DFT results

1. Ni5Al3 (space group Cmmm), biaxial ε_∥ = -1%, (001) plane: EAM (force field) energy relative to the unstrained cell 2.044 meV/atom, mean in-plane stress, positive in tension -2.965 GPa
2. InAl3SbAs3 (space group Cm): DFT-PBEsol lowest optical phonon at the zone centre (negative if imaginary) 65.17 cm⁻¹
3. Mg2CdZn3O6 (space group P3m1), biaxial ε_∥ = -1.2%, (11-20) plane: HSE03 calculated smallest direct gap 2.836 eV
4. SrCdBiF (space group P4/nmm): DFT (LDA) mean electron mass 0.09 electron masses
5. Eu2Ir3Zn10 (space group P4/mbm): PBE+U net moment 1.0 μB per atom
6. Ba2ZrTiO6 (space group P4/mmm), biaxial ε_∥ = -1%, (100) plane: rigid-ion Morse (force field) volume 14 Å³ per atom
7. ordered Ga0.875Al0.125N (space group Cm), -1% strain applied along the [010] axis: MACE-MPA-0+D3(BJ) (machine-learned potential) volume 11 Å³ per atom
8. TiCu (space group R-3m): EAM (force field) (remark: doubtful: it relaxed to a cell whose proportions differ from the given one's by over 8%) bulk modulus 90 GPa
9. V2TaNbO8 (space group C2/m), +3% strain applied along the [100] axis: DFT-PBE longest distance from Nb to its first shell of neighbours 2.017 Å, mean transverse strain -1.128 %
10. CoCd (space group P-6m2): DFT-PBEsol volume 15 Å³ per atom
11. RuNiSi4 (space group R-3m): vdW-DF-cx (remark: doubtful: it includes the strain energy of another functional's geometry) energy of formation -0.3 eV per atom
12. Pt5Al3 (space group Pbam): DFT-PBE calculated band gap 0.0 eV
13. BaSrF2Cl2 (space group Imma), +0.75% strain applied along the [001] axis: DFT-r2SCAN mean electron mass 0.56 electron masses
14. ZrNb2CN2 (space group I4/mmm), biaxial ε_∥ = +1.5%, (110) plane: DFT-PBEsol volume 11 Å³ per atom
15. PtCuAl2 (space group Cm): DFT-PBEsol calculated band gap 0.0 eV
16. CsSn2AsBr2 (space group P-6m2): DFT-PBE (remark: without LO-TO splitting) top optical phonon 150 cm⁻¹
17. ordered WS0.5Se1.5 (space group P3m1): PBE+D3(BJ) (remark: without LO-TO splitting) top optical phonon 412 cm⁻¹
18. barium indate (space group Ima2), -1% strain applied along the [100] axis: PET-OMat-S (machine-learned potential) volume 18 Å³ per atom [measured: unstrained Ba2In2O5 (Ima2): volume 16.97 Å³/atom (diffraction)]
19. InBeAs (space group P63/mmc): revPBE density of states within about 0.2 eV of the Fermi level 0.228 states/eV per atom
20. lanthanum lutetium oxide (space group P-3m1): MACE-MPA-0 (machine-learned potential) lowest optical phonon at the zone centre (negative if imaginary) 48.82 cm⁻¹
21. Rb4Ni7In2 (space group R-3m): DFT-PBE volume 25 Å³ per atom
22. Nb2TiCrN4 (space group P2/m): PET-OMat-S (machine-learned potential) elastic Debye temperature 580.4 K
23. ordered In0.75Ga0.25Te (space group I422): PET-OMAD-S (machine-learned potential) (remark: without LO-TO splitting) top optical phonon 183 cm⁻¹
24. cubic cesium antimonide, -2% strain applied along the [110] axis: DFT-PBE energy relative to the unstrained cell 0.656 meV/atom, uniaxial stress, positive in tension -0.195 GPa
25. VNbO4 (space group P-4m2), at 6 GPa: revPBE net moment 0.3 μB per atom
26. TiMo (space group Cmmm): DFT-r2SCAN density of states within about 0.2 eV of the Fermi level 1.115 states/eV per atom, mean Fermi velocity 4.619 10⁵ m/s
27. Cd4HgS2Te3 (space group Cm), biaxial ε_∥ = -2%, (100) plane: MACE-MPA-0 (machine-learned potential) volume 32 Å³ per atom
28. H2NiO2 (space group P3m1): DFT (LDA) (remark: not the ground state) largest spin moment on one atom 1.532 μB [measured: H2NiO2 (beta, brucite type, P-3m1): ordered moment 2 μB (powder, for Ni, neutron diffraction)]
29. ScCu2PS2 (space group I4/mmm): DFT-PBEsol energy of formation -0.5 eV per atom
30. LiBiSe2 (space group P4mm): DFT-PBE (remark: doubtful: the gap is so narrow that the bands may be inverted) mean electron mass 0.13 electron masses
31. Li2CoSi2O6 (space group C2/c): PBE+U lattice constant a 5.812 Å, lattice constant b 9.668 Å, lattice constant c 9.296 Å, β of the conventional cell 90.40 °
32. Y3CH5 (space group P-62m): AM05 energy of formation -0.3 eV per atom